First-principles data

## ordered Al1.5In0.5S3 in Cm, +3% (001) biaxial strain, out-of-plane dimension fixed
DFT-HSE06 results
calculated band gap: 3.55 eV

## FrRuCl4F2 in P-1
DFT-r2SCAN results
remark: not the ground state
mean atomic volume: 26.2 Å3/atom

## Y2Fe2CSi2 in C2/m
DFT-HSE06 results
remark: without LO-TO splitting
highest Γ-point phonon frequency: 848 cm⁻¹

## Zn2HfO4 in C2/m
DFT-r2SCAN results
mean bond length at the Zn site for 4-fold coordination: 1.971 Å

## Fr2CsCuF6 in Fm-3m
DFT-r2SCAN results
lowest ω_opt(Γ) (< 0 if imaginary): 35.99 cm⁻¹

## FePt2Ni in Cmmm
optPBE-vdW results
near-Fermi-level density of states (DOS, window half-width ≈ 0.4 eV): 1.025 states/eV per atom
electron spin polarization in an energy window around E_F: -54.35 %
largest single-site spin moment (m_max): 3.141 Bohr magnetons

## Ta2TiVSi4 in Pmm2
PET-OMAD-S (machine-learned potential) results
isotropic shear modulus μ (Hill approximation): 63.80 GPa
Young's modulus E in the Hill approximation: 170.3 GPa
Poisson's ratio (Voigt–Reuss–Hill average): 0.335
longitudinal sound velocity v_l (polycrystalline): 5.630 km/s
transverse elastic wave velocity in the polycrystal: 2.805 km/s
Debye temperature from elastic wave velocities: 382.8 K

## ordered Sn0.25Si0.75 in Pmmn, (010)-plane biaxial strain: -2.25%
DFT-r2SCAN results
lowest ω_opt(Γ) (< 0 if imaginary): 73.80 cm⁻¹

## Ti6Mn3Tl2In in Cmmm
DFT-r2SCAN results
formation energy per atom: -0.09 eV/atom

## Sc2InC in R-3m
HISS results
lowest ω_opt(Γ) (< 0 if imaginary): 89.08 cm⁻¹

## MgScCuZn in F-43m
SCAN results
mean atomic volume: 16.5 Å3/atom

## LaCu2Si in R-3m, same cell size and shape as LaNi2Si
DFT-PBEsol results
near-Fermi-level density of states (DOS, window half-width ≈ 0.2 eV): 0.579 states/eV per atom
average electron speed at the Fermi level: 4.751 10⁵ m/s

## Hg7S5Te2 in R3m
Stillinger-Weber (force field) results
isotropic shear modulus μ (Hill approximation): 18.41 GPa
Young's modulus E in the Hill approximation: 49.94 GPa
elastic constant C11: 81.25 GPa
elastic constant C12: 45.13 GPa
elastic constant C13: 44.17 GPa
elastic constant C33: 92.46 GPa

## ordered Cs2S0.5Te0.5 in R-3m
PET-OMat-S (machine-learned potential) results
mean atomic volume: 53.5 Å3/atom

## Ti5MoC3N3 in P3m1
DFT-PBEsol results
formation energy per atom: -1.25 eV/atom

## Co2As2O7 in C2/m, at 15 GPa
PET-OMat-S (machine-learned potential) results
lowest ω_opt(Γ) (< 0 if imaginary): -140.4 cm⁻¹

## TiSb2O6F2 in P-3
DFT-r2SCAN results
remark: doubtful: it includes the strain energy of another functional's geometry
formation energy per atom: -1.97 eV/atom

## Pt2Si in Fm-3m
DFT-PBEsol results
remark: without LO-TO splitting
highest Γ-point phonon frequency: 337 cm⁻¹

## SrCuTeF in P4/nmm, +1.2% uniaxial strain along [100]
r²SCAN+SOC results
mean atomic volume: 20.8 Å3/atom

## MgZnSi in P-62m
DFT-HSE06 results
calculated band gap: 0.00 eV

## BiSbO3 in Pna21, +1.5% [100] uniaxial strain
PBE0-1/3 results
calculated band gap: 4.67 eV

## CaHf2Pt3 in P4/mmm
DFT-PBEsol results
near-Fermi-level density of states (DOS, window half-width ≈ 0.2 eV): 0.589 states/eV per atom
isotropic shear modulus μ (Hill approximation): 36.26 GPa
Young's modulus E in the Hill approximation: 98.85 GPa
elastic constant C11: 156.1 GPa
elastic constant C12: 116.8 GPa
elastic constant C13: 88.14 GPa

## BaPd in R-3m
DFT-HSE06 results
remark: without LO-TO splitting
highest Γ-point phonon frequency: 163 cm⁻¹

## CsNaSn2Sb2 in P-3m1
DFT-PBEsol results
near-Fermi-level density of states (DOS, window half-width ≈ 0.2 eV): 0.472 states/eV per atom

## ZrPd2Sn in P63/mmc
DFT-PBEsol results
elastic constant C33: 247.1 GPa
elastic constant C44: 45.93 GPa
Poisson's ratio (Voigt–Reuss–Hill average): 0.346
longitudinal sound velocity v_l (polycrystalline): 4.890 km/s
transverse elastic wave velocity in the polycrystal: 2.370 km/s
Debye temperature from elastic wave velocities: 301.6 K
lab value: ZrPd2Sn (I4/mmm): Debye temperature 197 K (polycrystal, calorimetric, T³ term of the low-temperature specific heat)

## TaV2N3 in P4/mmm, same cell size and shape as TaNb2N3
DFT-HSE06 results
remark: doubtful; without LO-TO splitting
highest Γ-point phonon frequency: 474 cm⁻¹

## ordered Mg0.5Zn1.5Ag in P6/mmm
DFT-PBEsol results
bulk modulus K: 90 GPa

## LiRuP2O6 in R3
DFT-HSE06 results
remark: doubtful: it relaxed to a cell whose proportions differ from the given one's by over 8%
total magnetic moment per atom: 0.10 μB/atom

## ilmenite-type ZnSiO3 in R-3
DFT-HSE06 results
calculated band gap: 5.96 eV

## ordered Hf2In0.5Al0.5 in P-6m2
DFT-PBEsol results
formation energy per atom: -0.20 eV/atom

## Mg6HgSe3Te4 in R3m
HISS results
effective mass of electrons: 0.18 m0

## HgScAu2Si2 in P-6m2, (0001)-plane biaxial strain: +4.5%
DFT-HSE06 results
near-Fermi-level density of states (DOS, window half-width ≈ 0.2 eV): 0.259 states/eV per atom
strain energy: 37.33 meV per atom
average in-plane stress (σ_xx + σ_yy)/2 (tensile > 0): 6.564 GPa